BaCaHf2O6 [I4mm] | hybrid DFT (HSE06) | computed VBM–CBM gap 5.32 eV
Cu2ZrSe3 [C2/m] | hybrid DFT (HSE06) | computed VBM–CBM gap 1.21 eV
cubic Mg<sub>6</sub>TiO<sub>8</sub> [Fm-3m] | hybrid DFT (HSE06) | computed VBM–CBM gap 5.47 eV
orthorhombic YAuAl [Pnma] | DFT (r2SCAN) | computed VBM–CBM gap 0.00 eV
KYGeS4 [P21] | hybrid DFT (HSE06) | computed VBM–CBM gap 3.56 eV; vs measured: band gap = 3.15 eV
wurtzite-derived Zn<sub>2</sub>PN<sub>3</sub> | DD-r2SCANH with spin-orbit coupling | computed VBM–CBM gap 4.82 eV; vs measured: band gap = 3.8 eV (powder, 295 K, diffuse reflectance)
tetragonal Ca<sub>2</sub>Ge<sub>7</sub>O<sub>16</sub> [P-4b2] | DD-r2SCANH with spin-orbit coupling | computed VBM–CBM gap 6.73 eV; vs measured: optical gap = 5.5 eV (powder, diffuse reflectance)
tetragonal MgHgSe<sub>2</sub> [I-42d] | hybrid DFT (HSE06) | computed VBM–CBM gap 1.65 eV